DFT results

compound	space group	case	experiment	method	remark	result
ScZn<sub>2</sub>SbO<sub>6</sub>	R3	-	-	PBEsol	-	minimum optical phonon frequency ω<sub>min</sub> at the Γ point (imaginary modes negative) 99.55 cm^-1; average electronic part of the relative permittivity 4.706; mean long-wavelength refractive index 2.169; refractive index difference n<sub>e</sub> − n<sub>o</sub> -0.035
Ti<sub>4</sub>IrAg	P4/mmm	-	-	r2SCAN	-	electronic DOS in a window of about ±0.2 eV centered on the Fermi energy 0.494 states/eV per atom
ordered AuGaSe<sub>1.5</sub>S<sub>0.5</sub>	Pm	at the lattice parameters of Au<sub>2</sub>Al<sub>2</sub>Se<sub>3</sub>S	-	rVV10	-	computed VBM–CBM gap 0.41 eV
CdI2-type VTe<sub>2</sub>	-	(0001) biaxial strain, ε = -1.5%	-	r2SCAN+D3(BJ)+SOC	-	electronic DOS in a window of about ±0.2 eV centered on the Fermi energy 0.675 states/eV per atom; maximum spin magnetic moment on a single atom 1.587 μB; maximum absolute site-resolved orbital moment m<sub>orb</sub> 0.046 μB
Mg<sub>3</sub>PtAl<sub>3</sub>Si<sub>2</sub>	P-62m	-	-	TM	-	electronic DOS in a window of about ±0.2 eV centered on the Fermi energy 0.223 states/eV per atom
NaSbSe<sub>2</sub>	R-3m	(11-20) biaxial strain, ε = -1.5%	unstrained NaSbSe2 (β, NaCl type, high-temperature modification, Fm-3m): density 4.68 g/cm³ (directly measured, not X-ray density)	HSE06	-	length of lattice vector c 20.85 Å; density ρ 4.976 g/cm3; mean distance to the closest neighbouring atom 2.886 Å; distance from sodium to the closest atom in its first coordination shell 2.970 Å; longest Na–X distance (X = first-shell neighbor) 3.020 Å; lattice strain perpendicular to the (11-20) planes 0.849 %
MnCo<sub>5</sub>P	P4/mmm	-	-	PBEsol	-	minimum optical phonon frequency ω<sub>min</sub> at the Γ point (imaginary modes negative) 182.1 cm^-1
Fe<sub>3</sub>Zn	Cmmm	-	-	r2SCAN	-	electronic DOS in a window of about ±0.4 eV centered on the Fermi energy 0.727 states/eV per atom; spin polarisation of the electronic states near the Fermi level -58.77 %; maximum spin magnetic moment on a single atom 2.663 μB
GaSBr	C2/m	-	-	HSE06+D3	-	cell volume per atom 27.7 Å³/atom
ordered Cs<sub>0.5</sub>K<sub>0.5</sub>HBr<sub>2</sub>	I422	-	-	PBEsol	-	cell volume per atom 30.9 Å³/atom
BaZnIn<sub>3</sub>	I4mm	-	-	vdW-DF2	-	electronic DOS in a window of about ±0.2 eV centered on the Fermi energy 0.448 states/eV per atom
Sc<sub>2</sub>CuAgSn<sub>2</sub>S<sub>6</sub>	Cm	under uniaxial strain of +2% in the [100] direction	-	HSE06	-	computed minimum vertical band gap 2.234 eV
MgLaCu<sub>2</sub>	P6<sub>3</sub>/mmc	-	-	PET-OMAD-S (machine-learned potential)	without LO-TO splitting	ω<sub>max</sub>(Γ) 231 cm^-1
ordered AlP<sub>0.75</sub>Sb<sub>0.25</sub>	R3m	-	-	HSE12s+SOC	-	computed VBM–CBM gap 0.39 eV
ordered Ge<sub>0.75</sub>Si<sub>0.25</sub>	P3m1	(0001) biaxial strain, ε = -1%	-	AM05	-	cell volume per atom 21.9 Å³/atom
α-WO<sub>3</sub>	P4/nmm	(100) biaxial strain, ε = -2.4%	-	rev-vdW-DF2	-	max. Γ phonon freq. (computed cell) 1072 cm^-1; energy difference ΔE with respect to the unstrained lattice 13.56 meV atom⁻¹; mean in-plane normal stress in the tension-positive convention -6.767 GPa
Cs<sub>2</sub>LuAgBr<sub>6</sub>	Fm-3m	-	-	PBEsol	-	computed VBM–CBM gap 2.80 eV
ZnSiN2	R-3m	+2.4% uniaxial strain along [0001]	-	PBEsol	-	average transverse strain -0.322 %
HfZr2SiC4	P3m1	-0.75% biaxial strain in the (11-20) plane	-	PBEsol	doubtful	average electronic part of the relative permittivity 15.48; mean long-wavelength refractive index 3.934
BeS<sub>2</sub>	Pa-3	-	-	r2SCAN	-	computed minimum vertical band gap 1.869 eV
CsRb<sub>2</sub>As	Fm-3m	-	-	PET-OMAD-S (machine-learned potential)	-	minimum optical phonon frequency ω<sub>min</sub> at the Γ point (imaginary modes negative) 51.73 cm^-1
Zr<sub>5</sub>Zn	P-62m	+2.25% [1-100]/[11-20] shear strain	-	r2SCAN	-	electronic DOS in a window of about ±0.2 eV centered on the Fermi energy 0.849 states/eV per atom; energy difference ΔE with respect to the unstrained lattice 1.640 meV atom⁻¹; shear stress 1.057 GPa
SrIr<sub>2</sub>As<sub>2</sub>	I4/mmm	-	-	r2SCAN	without LO-TO splitting	ω<sub>max</sub>(Γ) 267 cm^-1
Mn<sub>2</sub>CoGa	F-43m	(111) biaxial strain, ε = +0.8%	unstrained Mn2CoGa (F-43m): saturation moment per atom 0.495 μB (polycrystal, 5 K, SQUID)	PBEsol	doubtful	net magnetic moment μ 0.50 μ_B/atom
CoNiW<sub>2</sub>P<sub>4</sub>	P-3m1	-	-	HISS+SOC	-	electronic DOS in a window of about ±0.2 eV centered on the Fermi energy 0.225 states/eV per atom
Li<sub>2</sub>MgTiSe<sub>4</sub>	I-4	-	-	r2SCAN	-	hole effective mass (harmonic mean over directions) 1.222 m₀
ordered Sc<sub>0.75</sub>Al<sub>0.25</sub>N	I4/mmm	external pressure of 2.5 GPa	-	PBEsol	-	cell volume per atom 10.5 Å³/atom
CO<sub>2</sub>	P4<sub>2</sub>/mnm	external pressure of 4 GPa	CO2 (Pa-3) at ambient pressure: volume 14.82 Å³/atom (150 K, diffraction)	r2SCAN+D3(BJ)	-	cell volume per atom 11.3 Å³/atom
CdSnS<sub>2</sub>	P4/mmm	-	-	vdW-DF-cx	without LO-TO splitting	ω<sub>max</sub>(Γ) 199 cm^-1
YHfZr	P3m1	-	-	SevenNet-l3i5 (machine-learned potential)	-	cell volume per atom 26.0 Å³/atom
HfCu	Pmma	-	-	PBEsol	-	formation energy per atom -0.10 eV per atom
MnNi<sub>5</sub>	Cmmm	-	-	OFR2	doubtful: it includes the strain energy of another functional's geometry	formation energy per atom -0.09 eV per atom